DFT (PBE) gives tetragonal TiCaO3 a volume of 11.5 Å³ per atom. In experiments on it, the volume is 11.76 Å³/atom (298 K, diffraction).

DFT (PBEsol) predicts that VTa3O10 (Pm, no. 6) (under 4 GPa pressure) has a longest distance from O to its first shell of neighbours of 2.160 Å and a change in volume of -2.370 %.

SevenNet-l3i5 (machine-learned potential) predicts that Sr2ZrNbO6 (P4/mmm) has a volume of 14.2 Å³ per atom.

HSEsol gives InGaSb2 (Cm) (Cm order with 54% unlike pairs) (remark: doubtful: it includes the strain energy of another functional's geometry) an energy relative to the P3m1 order of -5.137 meV/atom.